Computed values

Formula; Space group; System; Functional; Remark; Result; observed
PbS (10-10) surface; P63mc; 3.6 Å film; DFT (r2SCAN); -; valence band maximum below the vacuum level 4.38 eV; PbS (Fm-3m): ionisation energy = 5 eV (photoemission threshold)
In3NiPd (11-20) surface; P3m1; 4.4 Å film; DFT-PBE; doubtful: it includes the strain energy of another functional's geometry; surface energy γ 0.87 J m-2; -
CdS2Zn; P-4m2; neutral native sulfur interstitial (S_i), 32-atom cell, from the pure elements; DFT-PBEsol; -; defect formation enthalpy ΔHf 1.52 eV; -
Sb2Te3; R-3m; sheet, 2 layers; DFT (LDA); -; CBM depth below vacuum 4.59 eV; -
MoNb2S8Ti; Pm; -; TPSS; -; calculated band gap 0.00 eV; -
AsGa3P2; P3m1; neutral arsenic-on-phosphorus antisite (As_P) (site 2 of 2), 24-atom cell; PBE0@PBE; -; "calculated widest band gap in the vicinity of the Fermi level 2.692 eV; calculated gap between the highest occupied and lowest unoccupied levels 2.692 eV"; -
O3-NaCoO2; R-3m; (11-20) surface, 8.8 Å film; DFT-PBE; -; work function 3.34 eV; -
Si2GeC; P-4m2; -; rSCAN; -; volume 15.1 A^3/atom; -
Ga3Li (111) surface; Pm-3m; 9.3 Å film; vdW-DF-cx; doubtful: it includes the strain energy of another functional's geometry; surface energy γ 0.70 J m-2; -
Sn2W (0001) surface; P6222; 7.5 Å film; DFT-PBE; -; surface energy γ 0.95 J m-2; -
AuCuSn2; -; slab model of the (010) surface, about 11 Å thick ({0001} on the underlying hexagonal axes); DFT-PBE; -; "lattice constant a 4.342 Å; lattice parameter b 7.452 Å; average nearest-neighbor distance 2.678 Å; thickness t measured between outermost atomic centres 10.37 Å"; -
As2In5P3; R3m; -; DFT-PBEsol; -; "lattice constant a 4.213 Å; cell parameter along the c axis 51.61 Å; density 5.129 g cm⁻³; average nearest-neighbor distance 2.562 Å; minimum distance between any two atoms 2.544 Å"; -
CoFeMnNi5; P4/mmm; -; PET-OMat-S (machine-learned potential); -; compression modulus 141 GPa; -
hexagonal MoTe2; -; freestanding sheet, 1 layer; rev-vdW-DF2; -; energy of cleavage 0.35 J m-2; -
CdO12Se4Zn3; P-1; -; PBE+D3; -; calculated band gap 3.48 eV; -
hexagonal GaTe; P63/mmc; freestanding sheet, 1 layer; PET-OMAD-S (machine-learned potential); doubtful: it includes the strain energy of another functional's geometry; enthalpy of formation -0.30 eV/atom; -
Ga2Y (11-20) surface; P6/mmm; 12.7 Å film; DFT-PBE; -; density of electronic states g(E) within roughly 0.2 eV on either side of the Fermi level 0.635 states/eV per atom; -
orthorhombic GaLiS2 (010) surface; -; 3.9 Å film; DFT (LDA); -; CBM depth below vacuum 3.74 eV; -
CaIn (100) surface; I4/mmm; 7.3 Å film; PET-OMat-S (machine-learned potential); -; surface energy γ 0.78 J m-2; -
monoclinic Ag2CO3; -; -; DFT-PBEsol; -; volume 12.3 A^3/atom; volume = 12.57 Å³/atom (diffraction)
As2SnZn (11-20) surface; P3m1; 8.4 Å film; PET-MAD-S 1.6 (machine-learned potential); -; surface energy γ 0.57 J m-2; -
HfSnS2Te2; P3m1; Bi substituting for Sn, under -0.5% of biaxial strain in the (0001) plane, 1 in 4; r²SCAN+rVV10; doubtful: it includes the strain energy of another functional's geometry; substitutional energy 0.51 eV; -
Ge3Hf2N8Sn; Pm; -; PET-MAD-S 1.6 (machine-learned potential); -; enthalpy of formation -0.53 eV/atom; -
zinc-blende InSb; -; -; DFT-PBEsol; -; volume 34.7 A^3/atom; volume = 34.12 Å³/atom (diffraction)